Calculated properties

formula; space group; method; remark; result; expt.
TbPO4; I41/amd; PBE0; 4f levels left out; calculated min. direct gap 8.73 eV; -
CsCuS3Zr; Cmcm; BEEF-vdW; -; calculated bandgap 0.77 eV; band gap 1.42 eV (diffuse reflectance)
BaFe2Se3; Pnma; DFT (LDA); -; ΔEf -0.84 eV per atom; -
AlOCl; Pmmn; PBE0; -; "unit-cell parameter a 3.142 Å; b-axis lattice constant 3.621 Å; cell length c 8.818 Å"; a = 3.61, b = 3.62, c = 7.67 Å (diffraction, on the paper's own axes)
BeSO4; I-4; DFT (LDA); -; volume per atom 11.2 Å³/atom; volume 11.59 Å³/atom (diffraction)
CuHgO6Se2; P2_1/c; B3LYP; it relaxed far from the starting structure; calculated bandgap 3.86 eV; -
delafossite copper(I) chromite; -; revPBE; without LO-TO splitting; highest Γ-point phonon frequency 634 cm-1; highest zone-centre phonon 702.7 cm⁻¹ (3-layer polytype, powder, Raman)
TbN; Fm-3m; AM05; -; volume per atom 14.6 Å³/atom; volume 15.01 Å³/atom (diffraction)
VOCl; Pmmn; PBE0; -; "unit-cell parameter a 3.303 Å; b-axis lattice constant 3.758 Å; cell length c 8.930 Å"; a = 3.295 Å (powder X-ray Rietveld refinement, on the paper's own axes)
triclinic copper(II) tungstate; -; DFT-PBE; -; "unit-cell parameter a 4.898 Å; b-axis lattice constant 4.927 Å; cell length c 6.119 Å; angle between the b and c axes 86.44 degrees; lattice parameter β 78.36 degrees; angle between the a and b axes 84.91 degrees"; a = 4.709, b = 5.845, c = 4.884 Å (triclinic cuproscheelite, powder x-ray diffraction, on the paper's own axes)
rock-salt CrN; Fm-3m; r2SCAN+D3; -; B0 274 GPa; bulk modulus 257 GPa (powder, 300 K, synchrotron X-ray diffraction in a large-volume press)
Hg3Se4Tl2; C2/c; r2SCAN+D3; -; ΔEf -0.34 eV per atom; -